{"formula": "AcN", "sg": "#186", "case": "substitutional Ge impurity at the N site (Ge_N), 1 in 24", "xc": "r2SCAN meta-GGA", "cell length a [angstrom]": 4.301, "unit cell dimension c [angstrom]": 6.344, "⟨d_NN⟩ (dopant site, 4-fold coordination) [angstrom]": 2.969, "volume change per atom [%]": 1.847}
{"formula": "HfTiTa2Si8", "sg": "#6", "xc": "r2SCAN meta-GGA", "cell length a [angstrom]": 7.136, "b-axis length [angstrom]": 3.585, "unit cell dimension c [angstrom]": 7.262}
{"formula": "PtNiAl2", "sg": "#139", "case": "substitutional Pd impurity at the Pt site (Pd_Pt), 1 in 8", "xc": "r2SCAN meta-GGA", "cell length a [angstrom]": 4.118, "unit cell dimension c [angstrom]": 12.46, "⟨d_NN⟩ (dopant site, 14-fold coordination) [angstrom]": 2.761, "volume change per atom [%]": -0.176}
{"formula": "Y3GaAlN5", "sg": "Cm", "xc": "DFT (PBEsol)", "cell length a [angstrom]": 10.62, "b-axis length [angstrom]": 3.225, "unit cell dimension c [angstrom]": 8.042}
{"formula": "LaYTa2O8", "sg": "#3", "case": "substitutional Sn impurity at the Ta site (Sn_Ta) (site 2 of 2), 1 in 4", "xc": "DFT-LDA", "cell length a [angstrom]": 5.172, "b-axis length [angstrom]": 5.513, "unit cell dimension c [angstrom]": 5.342, "⟨d_NN⟩ (dopant site, 6-fold coordination) [angstrom]": 2.089, "volume change per atom [%]": 0.563}
{"formula": "HfTiSi4", "sg": "#13", "xc": "DFT (PBEsol)", "cell length a [angstrom]": 4.844, "b-axis length [angstrom]": 8.688, "unit cell dimension c [angstrom]": 4.841, "mass per unit volume [g/cc]": 6.326, "average nearest-neighbor distance [angstrom]": 2.554, "β (conventional cell) [deg]": 119.2}
{"formula": "WN2", "sg": "#194", "xc": "DFT (PBE)", "cell length a [angstrom]": 2.932, "unit cell dimension c [angstrom]": 7.793, "mass per unit volume [g/cc]": 12.12, "average nearest-neighbor distance [angstrom]": 1.638, "minimum distance between any two atoms [angstrom]": 1.406, "expt.": "WN2 (hexagonal): density 7700 kg/m³"}
{"formula": "rhombohedral GeSe", "xc": "rev-vdW-DF2", "cell length a [angstrom]": 3.962, "unit cell dimension c [angstrom]": 10.19, "mass per unit volume [g/cc]": 5.452, "average nearest-neighbor distance [angstrom]": 2.676, "mean spacing of neighbouring layers [angstrom]": 3.397, "expt.": "c = 10.01 Å (powder XRD); GeSe (Pnma): density 5.6 g/cm³"}
{"formula": "PtHg2GaPb2", "sg": "#166", "case": "substitutional Al impurity at the Pt site (Al_Pt), 1 in 4", "xc": "DFT (PBE)", "cell length a [angstrom]": 4.744, "unit cell dimension c [angstrom]": 24.69, "⟨d_NN⟩ (dopant site, 8-fold coordination) [angstrom]": 3.013, "volume change per atom [%]": 1.825}
{"formula": "ScAlN2", "sg": "#156", "case": "substitutional C impurity at the N site (C_N) (next to 1 Al and 3 Sc), 1 in 18", "xc": "DFT (PBEsol)", "cell length a [angstrom]": 3.326, "unit cell dimension c [angstrom]": 5.146, "⟨d_NN⟩ (dopant site, 4-fold coordination) [angstrom]": 2.046, "volume change per atom [%]": 0.823}
{"formula": "AgReO4", "sg": "#88", "xc": "r2SCAN meta-GGA", "cell length a [angstrom]": 5.360, "unit cell dimension c [angstrom]": 11.57, "expt.": "a = 5.36 Å (tetragonal)"}
{"formula": "TiTaNbC3", "sg": "#107", "case": "substitutional W impurity at the Ta site (W_Ta), 1 in 5", "xc": "DFT-LDA", "cell length a [angstrom]": 3.093, "unit cell dimension c [angstrom]": 13.11, "⟨d_NN⟩ (dopant site, 6-fold coordination) [angstrom]": 2.175, "volume change per atom [%]": -0.544}
{"formula": "Na2CaOF2", "sg": "#123", "case": "substitutional La impurity at the Ca site (La_Ca), under +1% of biaxial strain in the (001) plane (on the ordered crystal's own axes), 1 in 4", "xc": "DFT (PBEsol)", "cell length a [angstrom]": 4.693, "unit cell dimension c [angstrom]": 4.621, "⟨d_NN⟩ (dopant site, 6-fold coordination) [angstrom]": 2.355, "volume change per atom [%]": 1.793}
{"formula": "Hf3TiO8", "sg": "#42", "case": "substitutional Bi impurity at the Hf site (Bi_Hf) (8-fold site), 1 in 6", "xc": "DFT (PBE)", "cell length a [angstrom]": 7.299, "b-axis length [angstrom]": 7.107, "unit cell dimension c [angstrom]": 10.71, "⟨d_NN⟩ (dopant site, 8-fold coordination) [angstrom]": 2.349, "volume change per atom [%]": 3.888}
{"formula": "Sn2Cu5Te7", "sg": "#5", "case": "substitutional In impurity at the Cu site (In_Cu) (site 2 of 3), 10% In", "xc": "DFT (PBEsol)", "cell length a [angstrom]": 13.61, "b-axis length [angstrom]": 6.077, "unit cell dimension c [angstrom]": 9.657, "⟨d_NN⟩ (dopant site, 4-fold coordination) [angstrom]": 2.820, "volume change per atom [%]": 3.442}
{"formula": "Ga2AlP3", "sg": "Imm2", "xc": "DFT (PBEsol)", "cell length a [angstrom]": 3.856, "b-axis length [angstrom]": 11.56, "unit cell dimension c [angstrom]": 5.444, "mass per unit volume [g/cc]": 3.550, "average nearest-neighbor distance [angstrom]": 2.356, "minimum distance between any two atoms [angstrom]": 2.355}